DFT-HSE06 predicts that Cu2GaAlO4 in P-3m1 (cell parameters taken from Cu2InAlO4) has a calculated band gap of 2.11 eV. Measurements on unstrained CuAl0.5Ga0.5O2 (alloy, R-3m) find a band gap of 2.84 eV (optical absorption).